First-principles data

Within SCAN, ZnSnO3 (space group C2/m) is found to have a cell volume per atom of 12.6 A^3/atom.
Within r2SCAN, Hf5CPN3 (space group #8) is found to have a cell volume per atom of 12.9 A^3/atom.
HfSnGe2O8 (space group #2) was studied in LDA, where its cell volume per atom equals 10.6 A^3/atom.
Within PBEsol, Nb4CN3 (space group #221) is found to have a cell volume per atom of 10.6 A^3/atom.
In3GaSc2N6 (space group #8) was studied in MACE-MPA-0 (machine-learned potential), where its cell volume per atom equals 14.8 A^3/atom.
Within SevenNet-l3i5 (machine-learned potential), Ni3Al4 (space group C2/m) is found to have a cell volume per atom of 14.1 A^3/atom.
In2GaSb3 (space group #44) was studied in MACE-MPA-0 (machine-learned potential), where its cell volume per atom equals 33.9 A^3/atom.
Within PBEsol, Ge3C (space group R3m) is found to have a cell volume per atom of 17.2 A^3/atom.
ordered Cd0.5Hg0.5Te (space group #115) was studied in PBE, where its cell volume per atom equals 37.1 A^3/atom.
Within PBE+D3, Ba3Zn3AsPTeO14 (space group #143) is found to have a cell volume per atom of 15.4 A^3/atom.
ordered MnPS1.5Te1.5 (space group #8) was studied in rev-vdW-DF2, where its cell volume per atom equals 23.7 A^3/atom.
TaWMo (space group #42) was studied in PBE, where its cell volume per atom equals 16.6 A^3/atom.
Within SevenNet-0 (machine-learned potential), ScInAl2N4 (space group P2/m) is found to have a cell volume per atom of 10.3 A^3/atom.
Within MACE-MPA-0 (machine-learned potential), hexagonal Y2O2S (space group P-3m1) is found to have a cell volume per atom of 16.7 A^3/atom.
In3GaAl4P6As2 (space group Cm) was studied in PBE, where its cell volume per atom equals 23.5 A^3/atom.
Within revTPSS, Rb2SnI6 (space group Fm-3m) is found to have a cell volume per atom of 45.0 A^3/atom. Experimentally, it has a volume of 43.36 Å³/atom (diffraction).